Crystal & Space group & System & experiment & Theory & Remark & Result \\
\hline
RbAlBr6 & P1 & - & - & r²SCAN & - & volume 39.4 A^3/atom \\
LiGaS$_{2}$ & I$\bar{4}$2d, no. 122 & - & - & HSE & doubtful: two programs disagree under PBEsol & average nearest-neighbor distance 2.322 Å; a-axis length 5.574 Å; mean distance d$_{avg}$ of the 4 nearest atoms from the Li site 2.428 Å \\
Ga4P3As & P3m1 & - & - & r²SCAN & - & volume 20.9 A^3/atom \\
NiO & R$\bar{3}$m, no. 166 & -2.25% [11$\bar{2}$0] uniaxial strain & unstrained NiO (rhombohedral, R-3m): ordered moment = 2 μB (for Ni, neutron diffraction) & MS0 & - & highest spin magnetic moment among all atomic sites 1.597 μB \\
LaGaAl & P$\bar{6}$m2, no. 187 & - & - & r²SCAN & - & bulk resistivity × MFP, basal plane 16.68 10⁻¹⁶ Ω m²; ρλ figure of merit for c-axis transport 21.90 10⁻¹⁶ Ω m² \\
Cd3Zn4Se7 & R3m & +2% biaxial strain in the (0001) plane & - & GGA-PBEsol & - & calculated electronic band gap 0.66 eV \\
sphalerite-type CdSe & - & uniaxially strained by +3% along [110], zero transverse strain & unstrained CdSe (zincblende, F-43m): band gap = 1.67 eV & HSE & - & calculated smallest direct gap 1.352 eV; strain energy 6.026 meV atom⁻¹; uniaxial stress σ (positive in tension) 2.213 GPa \\
ScFBrI & R3m & - & - & rVV10 & doubtful & harmonic mean of the directional hole effective masses 0.595 m_0 \\
CsNaZnS$_{2}$ & I$\bar{4}$m2, no. 119 & - & - & HSE & - & calculated smallest direct gap 3.044 eV; harmonic mean of the directional hole effective masses 0.959 m_0; modulus of rigidity (Hill average) 13.59 GPa; modulus of elasticity (Hill average) 34.64 GPa; elastic tensor component C$_{11}$ 54.55 GPa; elastic tensor component C$_{12}$ 18.97 GPa \\
In$_{2}$PN & P$\bar{4}$m2, no. 115 & - & - & mBEEF & - & mixing energy relative to InP and InN in the F$\bar{4}$3m structure 158.1 meV atom⁻¹ \\
Pd & - & (111) plane strained biaxially by -1.5% & unstrained Pd (Fm-3m): volume = 14.75 Å³/atom (diffraction) & MEAM (force field) & - & volume 14.5 A^3/atom \\
Lu$_{2}$O$_{3}$ & C2/m, no. 12 & - & Lu2O3 (cubic, Ia-3): band gap = 5.8 eV & r2SCAN+D4 & - & calculated smallest direct gap 4.386 eV \\
CaZrO$_{3}$ & R3c, no. 161 & - & CaZrO3 (perovskite type, Pnma): density = 4.621 g/cm³ (X-ray cell volume) & GGA-PBEsol & - & a-axis length 5.625 Å; c lattice constant 14.30 Å; density ρ 4.560 g/cc; average nearest-neighbor distance 2.099 Å \\
L12 ZrRh$_{3}$ & - & (111) plane strained biaxially by +1.2% & - & HSE03 & - & calculated electronic band gap 0.00 eV \\
CdHg$_{2}$Zn$_{2}$Te$_{5}$ & I$\bar{4}$m2, no. 119 & - & - & DSH & - & calculated smallest direct gap 1.191 eV \\
LiCu3TiSe4 & P-43m & - & a = 5.712 Å (single crystal, 293 K, single-crystal X-ray diffraction) & HSE & - & density ρ 4.897 g/cc; average nearest-neighbor distance 2.437 Å; a-axis length 5.752 Å; mean distance d$_{avg}$ of the 5 nearest atoms from the Se site 2.472 Å \\
RbY$_{2}$TlSe$_{4}$ & P$\bar{6}$m2, no. 187 & - & - & DFT-LDA & doubtful: it includes the strain energy of another functional's geometry & ΔH$_{f}$ -1.58 eV per atom \\
In$_{2}$Ga$_{2}$AlP$_{5}$ & Imm2, no. 44 & - & - & r²SCAN & - & volume 22.4 A^3/atom \\
Gd2MnNi2 & Immm & - & - & GGA-PBEsol & - & isotropic aggregate V$_{P}$ 3.668 km/s; polycrystalline transverse sound velocity 1.641 km/s; Debye temperature from elastic constants 211.4 K \\
AlLa$_{2}$ & P4/mmm, no. 123 & - & - & r²SCAN & - & volume 30.9 A^3/atom \\
β-V$_{2}$O$_{5}$ & P2$_{1}$/m, no. 11 & (001) plane strained biaxially by +1.2% & unstrained V2O5 (P21/m): highest zone-centre phonon = 1017 cm⁻¹ (powder, Raman spectroscopy) & rVV10 & without LO-TO splitting & ω$_{max}$(Γ) 1042 cm-1 \\
Zr$_{2}$GaSi$_{2}$ & C2/c, no. 15 & - & - & GGA-PBEsol & without LO-TO splitting & ω$_{max}$(Γ) 388 cm-1 \\
Li$_{2}$O & Pnma, no. 62 & (001) plane strained biaxially by -1.2% & unstrained Li2O (Fm-3m): volume = 8.23 Å³/atom (diffraction) & GGA-PBEsol & - & volume 7.5 A^3/atom \\
ZnHfO$_{3}$ & R3c, no. 161 & lattice fixed to that of ZnGeO$_{3}$ & - & HSE & - & calculated electronic band gap 6.11 eV \\
TlAgSe & P4/nmm, no. 129 & lattice fixed to that of KAgSe & - & HSE & - & calculated smallest direct gap 1.471 eV \\
Ni$_{3}$PdTl$_{8}$ & Pm$\bar{3}$m, no. 221 & - & - & MACE-MPA-0 (machine-learned potential) & - & modulus of rigidity (Hill average) 16.30 GPa; modulus of elasticity (Hill average) 43.70 GPa; elastic tensor component C$_{11}$ 78.31 GPa; elastic tensor component C$_{12}$ 29.18 GPa; elastic tensor component C$_{44}$ 12.32 GPa; Voigt-Reuss-Hill Poisson ratio ν$_{VRH}$ 0.340 \\
chalcopyrite CuGaTe2 & I-42d & - & - & PET-OMat-S (machine-learned potential) & - & volume 28.2 A^3/atom \\
Pd$_{3}$LiAg$_{2}$O$_{6}$ & P2/m, no. 10 & - & - & SevenNet-0 (machine-learned potential) & - & frequency of the lowest Γ-point optical mode (negative values denote imaginary frequencies) 70.94 cm-1 \\
Ba$_{2}$SrMgS$_{4}$ & Cmmm, no. 65 & - & - & RS-DDH & - & calculated smallest direct gap 3.616 eV \\
ilmenite NiTiO$_{3}$ & R$\bar{3}$, no. 148 & - & ordered moment = 2.25 μB (ilmenite, for Ni) & optB88-vdW & not the ground state & highest spin magnetic moment among all atomic sites 1.518 μB \\
MnRh2Al3 & P4/mmm & - & - & r2SCAN+SOC & - & density of states N(E) averaged over approximately E$_{F}$ ± 0.2 eV 0.315 states/eV per atom; highest spin magnetic moment among all atomic sites 2.732 μB; maximum absolute m$_{orb}$ over all atomic sites 0.026 μB \\
CsK$_{2}$InCl$_{6}$ & R3, no. 146 & (0001) plane strained biaxially by +1% & - & PET-MAD-S 1.6+D3(BJ) (machine-learned potential) & - & volume 33.5 A^3/atom \\